DFT results

trigonal Pt2Si3 (P-3m1, No. 164) / DFT-r2SCAN / cell volume per atom 16.1 Å^3/atom
ZrTiZnGa (I-4m2), -3.6% biaxial strain in the (001) plane / DFT (LDA) / cell volume per atom 15.4 Å^3/atom
triclinic C28H26N4S4 (P-1, No. 2), P = 4.5 GPa / rVV10 (remark: doubtful: the cell isn't fully relaxed) / cell volume per atom 8.4 Å^3/atom; vs experimental value: C28H26N4S4 (P-1) at ambient pressure: volume = 10.55 Å³/atom (133 K, diffraction)
triclinic Ta5VRhNi (P1, No. 1) / DFT-PBEsol / cell volume per atom 15.8 Å^3/atom